Computed values

Q: What does MACE-MPA-0 (machine-learned potential) give for LaNi2Zn (P6_3/mmc)?
A: The volume is 17 Å³ per atom.

Task: estimate the SevenNet-0 (machine-learned potential) result for HfZr2TiO8 (P-4m2).
Answer: volume 11 Å³ per atom

Task: estimate the DFT-PBEsol result for WReO6 (P4/mmm) (under 8 GPa).
Answer: change in volume -2.930 %

Q: What does revTPSS give for In4TeSeS2 (P3m1) (under biaxial strain of +1% in the (0001) plane)?
A: The calculated smallest direct gap is 0.299 eV.

Task: estimate the SevenNet-l3i5 (machine-learned potential) result for Ti4Hf4CN7 (Amm2) (under 5 GPa).
Answer: volume 11 Å³ per atom

Task: estimate the DFT-PBE result for ZnSnPAs (Pmm2) (uniaxial strain ∥ [010]: +1%, transverse dimensions constant).
Answer: energy relative to the unstrained cell 0.801 meV/atom and uniaxial stress, positive in tension 1.115 GPa

Q: What does PBE+U give for NaCr3Fe2O8 (R-3m)?
A: The magnetic moment is 0.1 μB per atom.

As measured, Mg0.5Zn0.5O (alloy) has a band gap of 4.5 eV (film, metastable solid solution).
Q: What does DFT (LDA) give for MgZnO2 (Cm) (+1.5% biaxial (001) strain at constant perpendicular cell length)?
A: The calculated band gap is 2.0 eV.

Task: estimate the DFT-PBE result for Al7As4Sb3 (R3m) (under biaxial strain of -3% in the (0001) plane).
Answer: electron effective mass 0.33 electron masses

Task: estimate the DFT-PBE result for Al2GaP3 (Cc).
Answer: formation energy -0.6 eV per atom

Task: estimate the PET-OMAD-S (machine-learned potential) result for InGa3Al4N8 (Cm) (+1% uniaxial strain parallel to [001]).
Answer: energy relative to the unstrained cell 0.913 meV/atom and uniaxial stress, positive in tension 2.585 GPa

Q: What does DFT-PBEsol give for CuZn2GaS4 (I-42m) (-1.5% uniaxial strain parallel to [001])?
A: The mean transverse strain is 0.576 %.

Task: estimate the DFT-PBE result for Sr2AgO4 (I4/mmm) (+1.5% uniaxial strain parallel to [100]).
Answer: volume 15 Å³ per atom

Measurements on KNbO3 (orthorhombic perovskite, Amm2) find a formation enthalpy of -1336 kJ/mol (powder, 298 K, oxide melt solution calorimetry with thermochemical cycle).
Q: What does vdW-DF-C09 give for potassium niobate (KNbO3) (R-3) (remark: doubtful: it includes the strain energy of another functional's geometry)?
A: The formation energy is -2.8 eV per atom.

Q: What does GFN1-xTB (tight binding) give for W2Mo2SSe7 (Cm) (under biaxial strain of -0.75% in the (100) plane)?
A: The calculated smallest direct gap is 1.397 eV.

Task: estimate the BLYP result for MgLa2Ge2 (P4/mbm).
Answer: volume 28 Å³ per atom